Computed values

Compound; Space group; System; Theory; Remark; Result; lab value
WTeO6; P4/mmm; at 15 GPa; r²SCAN+SOC; -; theoretical E_g 0.98 eV; -
NbNBr; Pmn2₁, orthorhombic; on the lattice of NbNCl; r²SCAN+D3(BJ); -; average DOS within approximately ±0.2 eV of the Fermi level 0.372 states/eV per atom; -
TiSiO₄; F-43m, cubic; at 5 GPa; r2SCAN; doubtful; directional harmonic mean hole mass ⟨1/m_h*⟩⁻¹ 1.632 m₀; -
MgCd2SeTe2; Cm; -; r²SCAN+D4; -; directional harmonic mean hole mass ⟨1/m_h*⟩⁻¹ 0.322 m₀; -
Fe-Ni compound Fe₅Ni₃; C222, orthorhombic; -1% biaxial strain in the (001) plane; EAM (force field); doubtful: it relaxed to a cell whose proportions differ from the given one's by over 8%; atomic volume 10.7 Å³/atom; -
KNbWO6; Imma; -; PBEsol; -; electron effective mass 0.77 m₀; -
MgCdCl4; -; sheet, +2% uniaxial strain in its plane, at right angles to a shortest lattice vector; PET-OMAD-S+D3(BJ) (machine-learned potential); -; lowest zone-centre optic mode frequency (negative when imaginary) 67.41 1/cm; -
titanium silicide (TiSi₂); I4/mmm, tetragonal; -; rSCAN; -; theoretical E_g 0.00 eV; TiSi2 (ε): band gap = 0 eV (metallic, no gap)
strontium hafnium manganese oxide (Sr₂HfMnO₆); P4/mmm, tetragonal; -2.4% biaxial strain in the (001) plane; PBEsol; "not the ground state; doubtful"; "average DOS within approximately ±0.2 eV of the Fermi level 0.099 states/eV per atom; spin polarization P close to the Fermi level 90.79 %"; -
tetragonal MoSi₂; -; -; PBE; -; "theoretical density 6.210 g/cm3; mean nearest-neighbour (NN) spacing 2.603 Å; unit-cell parameter a 3.215 Å; c-axis lattice parameter 7.868 Å; average distance from the Mo site to its 10 nearest neighbors 2.622 Å"; density = 6.3 g/cm³ (C11b), a = 3.211, c = 7.825 Å (C11b)
EuAlO₂Br; C2/m, monoclinic; -; PBE+U; -; "unit-cell parameter a 9.768 Å; unit-cell parameter b 3.808 Å; c-axis lattice parameter 10.35 Å; β angle of the conventional unit cell 102.0 deg"; -
cesium palladium carbide (Cs₂PdC₂); P-3m1, trigonal; -; PBEsol; without LO-TO splitting; highest optical phonon frequency at Γ 1843 1/cm; highest zone-centre phonon = 1841 cm⁻¹ (powder, Raman)
ScNbVMo; Pm; +0.75% uniaxial strain along [100]; vdW-DF-cx; -; "average DOS within approximately ±0.2 eV of the Fermi level 1.280 states/eV per atom; mean magnitude of the group velocity on the Fermi surface 2.826 10⁵ m/s"; -
wurtzite-derived ZnSiN₂; -; -1.5% uniaxial strain along [100]; PBEsol; -; theoretical minimum direct energy gap 3.574 eV; -
GeSi₃; P3m1, trigonal; +1% biaxial strain in the (10-10) plane; PBE; without LO-TO splitting; highest optical phonon frequency at Γ 476 1/cm; Si0.75Ge0.25 (diamond-type random alloy, Fd-3m): highest zone-centre phonon = 502 cm⁻¹ (film, 300 K, Raman scattering)
Co-Ni-Cu-Al compound CoNi₂CuAl₄; Pmmm, orthorhombic; -; PBEsol; -; average DOS within approximately ±0.2 eV of the Fermi level 0.472 states/eV per atom; -